DFT results

monoclinic iridium mercury selenide IrHgSe4 [P2/m, no. 10] (constrained to the IrHgS4 lattice) was studied in r2SCAN meta-GGA, where its DOS near EF (about ±0.2 eV) equals 0.406 states/eV per atom.
tetragonal Rh4CuZnGa2 intermetallic [P4/mmm, no. 123] was studied in WC, where its DOS near EF (about ±0.2 eV) equals 0.622 states/eV per atom.
Zr2InN [R3m] (on the lattice of Ti2InN) was studied in DFT (PBEsol), where its DOS near EF (about ±0.2 eV) equals 0.395 states/eV per atom and its average electron speed at the Fermi level equals 4.012 10⁵ m/s.
Within r2SCAN meta-GGA, trigonal CdMg2S2Te [P3m1, no. 156] is found to have a DOS near EF (about ±0.2 eV) of 0.054 states/eV per atom.
tetragonal CaAgSn2 intermetallic [P4/nmm, no. 129] was studied in r2SCAN meta-GGA, where its DOS near EF (about ±0.2 eV) equals 0.464 states/eV per atom.
orthorhombic CrCo3 intermetallic [Pmmn, no. 59] was studied in r2SCAN meta-GGA (remark: doubtful), where its DOS near EF (about ±0.2 eV) equals 0.761 states/eV per atom, its spin polarization P close to the Fermi level equals -36.85 %, its Voigt–Reuss–Hill shear modulus equals 112.2 GPa, its modulus of elasticity (Hill average) equals 272.3 GPa, its largest on-site spin moment equals 2.797 μ_B and its Hill-averaged Poisson ratio equals 0.214.
Mn2FeCoNi2 [P3m1] was studied in DFT-LDA, where its DOS near EF (about ±0.2 eV) equals 1.594 states/eV per atom, its spin polarization P close to the Fermi level equals -21.47 % and its largest on-site spin moment equals 2.975 μ_B.
tetragonal ScTa2Ga4 intermetallic [I4/mmm, no. 139] was studied in r2SCAN meta-GGA, where its DOS near EF (about ±0.2 eV) equals 0.352 states/eV per atom, its Voigt–Reuss–Hill shear modulus equals 80.28 GPa, its modulus of elasticity (Hill average) equals 201.8 GPa, its elastic modulus C11 equals 215.6 GPa, its elastic modulus C12 equals 118.0 GPa and its elastic modulus C13 equals 75.29 GPa.
orthorhombic Ag7Al intermetallic [Fmmm, no. 69] (+3% [010]/[100] shear strain) was studied in r2SCAN+SOC, where its DOS near EF (about ±0.2 eV) equals 0.273 states/eV per atom, its strain energy per atom equals 2.416 meV atom⁻¹ and its shearing stress equals 1.546 GPa.
Sn5C4O [R-3m] was studied in HSE12s, where its DOS near EF (about ±0.2 eV) equals 0.165 states/eV per atom.
Within DFT-LDA, GaAl4N2As3 [R3m] is found to have a DOS near EF (about ±0.2 eV) of 0.071 states/eV per atom.
Within PBEsol+SOC, tetragonal europium copper silicide EuCu2Si2 [I4/mmm, no. 139] is found to have a DOS near EF (about ±0.2 eV) of 1.259 states/eV per atom, a largest on-site spin moment of 6.333 μ_B and a largest single-atom μ_orb (magnitude) of 0.574 μ_B.
Within r2SCAN meta-GGA, tetragonal Sn2GePb [I-42d, no. 122] is found to have a DOS near EF (about ±0.2 eV) of 0.077 states/eV per atom.
tetragonal Fe3Ni5 intermetallic [P4/mmm, no. 123] (under 6 GPa) was studied in mBEEF, where its DOS near EF (about ±0.2 eV) equals 0.579 states/eV per atom, its spin polarization P close to the Fermi level equals -54.49 % and its largest on-site spin moment equals 2.875 μ_B.
rhombohedral SnHg4Se2Te3 [R3m, no. 160] was studied in BEEF-vdW, where its DOS near EF (about ±0.2 eV) equals 0.301 states/eV per atom.
hexagonal lutetium oxide Lu3O [P6322, no. 182] was studied in r2SCAN meta-GGA, where its DOS near EF (about ±0.2 eV) equals 0.996 states/eV per atom, its Voigt–Reuss–Hill shear modulus equals 48.14 GPa, its modulus of elasticity (Hill average) equals 119.7 GPa, its elastic modulus C11 equals 140.6 GPa, its elastic modulus C12 equals 55.28 GPa and its elastic modulus C13 equals 40.39 GPa.
diamond cubic elemental tin (+4.5% [001]/[110] shear strain) was studied in DFT (PBEsol), where its DOS near EF (about ±0.2 eV) equals 0.083 states/eV per atom, its strain energy per atom equals 5.092 meV atom⁻¹ and its shearing stress equals 1.121 GPa.
Within OFR2, tetragonal vanadium digermanide [I4/mmm, no. 139] is found to have a DOS near EF (about ±0.2 eV) of 0.424 states/eV per atom, an average electron speed at the Fermi level of 4.956 10⁵ m/s and an energy difference ΔE with respect to the Fddd phase of 6.860 meV atom⁻¹.
cubic GaMn3 [Fm-3m, no. 225] (+1% equibiaxial strain in (111)) was studied in DFT (PBEsol), where its DOS near EF (about ±0.2 eV) equals 1.104 states/eV per atom, its average electron speed at the Fermi level equals 1.503 10⁵ m/s, its largest on-site spin moment equals 2.683 μ_B, its magnetocrystalline anisotropy energy (MAE, easy axis positive) equals -0.005 meV atom⁻¹, its Ku equals -0.061 MJ/m³ and its local orbital moment on the most magnetic species equals 0.024 μ_B. Measurements on unstrained GaMn3 (D0_22, I4/mmm) find a magnetic anisotropy constant of 1 MJ/m³ (298 K). Measurements on unstrained GaMn3 (I4/mmm) find an ordered moment of 3 μB (powder, for Mn, neutron diffraction).
Within HLE17, orthorhombic La2LiAuIn4 intermetallic [Amm2, no. 38] is found to have a DOS near EF (about ±0.2 eV) of 0.906 states/eV per atom.
orthorhombic rhodium germanide Rh7Ge [Pmm2, no. 25] was studied in DFT (PBEsol), where its DOS near EF (about ±0.2 eV) equals 1.260 states/eV per atom.
trigonal cobalt iridium nickel silicide CoIrNiSi6 [P3m1, no. 156] was studied in DFT-LDA, where its DOS near EF (about ±0.2 eV) equals 0.239 states/eV per atom.
Within DFT-LDA, Ti5Nb4Al [P4/mmm] is found to have a DOS near EF (about ±0.2 eV) of 1.686 states/eV per atom.
trigonal Cu4In3Sn3 intermetallic [P3m1, no. 156] was studied in BEEF-vdW (remark: doubtful), where its DOS near EF (about ±0.2 eV) equals 0.316 states/eV per atom.